Task: estimate the SOGGA result for Ta4W [#166] (uniaxial [11-20] strain of -3%).
Answer: mean atomic volume 17.0 Å3/atom

Task: estimate the LAK result for CrZnAl2 [#119] (remark: doubtful: a missing or small moment may come from starting with too little spin, or none).
Answer: mean atomic volume 13.7 Å3/atom

Q: What does LDA give for B33 NiTi?
A: The mean atomic volume is 12.8 Å3/atom.
When NiTi (P21/m) is measured, the volume is 13.64 Å³/atom (diffraction).

Q: What does r2SCAN give for MgCdSTe [#156]?
A: The mean atomic volume is 29.1 Å3/atom.

Task: estimate the PBEsol result for Zr2N [#141] (+1.5% equibiaxial strain in (001)).
Answer: mean atomic volume 16.3 Å3/atom

Task: estimate the HSE06 result for LaHS2 [#11] (uniaxial [100] strain of -3%).
Answer: mean atomic volume 22.2 Å3/atom

Q: What does PBEsol give for SrCo2As2 [#139]?
A: The mean atomic volume is 17.4 Å3/atom.

Q: What does PBEsol give for KGaO2 [I-42d]?
A: The mean atomic volume is 15.0 Å3/atom.
When KGaO2 (Pbca) is measured, the volume is 15.07 Å³/atom (diffraction).

Task: estimate the HSE06 result for CuYTe2 [#122].
Answer: mean atomic volume 33.7 Å3/atom

Task: estimate the HSE06 result for Ba3Au2Cd2As4 [P-3m1].
Answer: mean atomic volume 27.6 Å3/atom

Q: What does MS-B86bl give for SiGe [P-6m2]?
A: The mean atomic volume is 21.5 Å3/atom.

Q: What does OFR2 give for PdAg3N [#221]?
A: The mean atomic volume is 15.0 Å3/atom.